| crystal | symmetry | system | measured | method | remark | mean atomic volume [Å³/atom] |
|---|---|---|---|---|---|---|
| InTe2 | Cmcm, No. 63 | - | - | HSE06+D3(BJ) | - | 29 |
| Tl6ScCa | P4/mmm, No. 123 | - | - | r2SCAN | - | 26 |
| ZnSnSSe | P6_3mc, No. 186 | - | - | vdW-DF-C09 | - | 27 |
| CsMnBr3 | P63/mmc | +2% biaxial strain in the (0001) plane | unstrained CsMnBr3 (P63/mmc): volume = 32.76 Å³/atom (diffraction) | PBEsol+U | not the ground state | 33 |
| InCr3 | Pm-3n, No. 223 | - | - | SevenNet-0 (machine-learned potential) | - | 14 |
| Pt2Rh3Co2 | C2/m, No. 12 | - | - | HSE06 | - | 14 |
| Cu2Sr2O5 | Pbam, No. 55 | uniaxially strained by +1.2% along [100] | - | PBEsol | - | 12 |
| AgRb2F5 | P4/mmm, No. 123 | uniaxially strained by -1% along [100] | - | r2SCAN | - | 19 |
| Sc4FeIr | P4/mmm | - | - | PBEsol | - | 19 |
| Bi2Eu2Yb2O | I4/mmm, No. 139 | (001) biaxial strain, ε = +1.5% | - | MACE-MPA-0 (machine-learned potential) | - | 29 |
| Nb6Ga2C | I4/mmm | - | - | PBEsol | - | 16 |
| Al3MnNi2Y3 | P-62m, No. 189 | - | - | SevenNet-0 (machine-learned potential) | - | 18 |
| Ga3B4N4P3 | R3m, No. 160 | - | - | rev-vdW-DF2 | - | 11 |
| HgTe | P6_3/mmc, No. 194 | at 2 GPa | HgTe (F-43m) at ambient pressure: volume = 33.85 Å³/atom (diffraction) | HISS | doubtful: it relaxed to a cell whose proportions differ from the given one's by over 8% | 33 |
| Zr4TiO5 | C2/m | - | - | mBEEF | - | 13 |
| Zr2HfSe6 | P-3m1, No. 164 | - | - | MACE-MPA-0 (machine-learned potential) | - | 24 |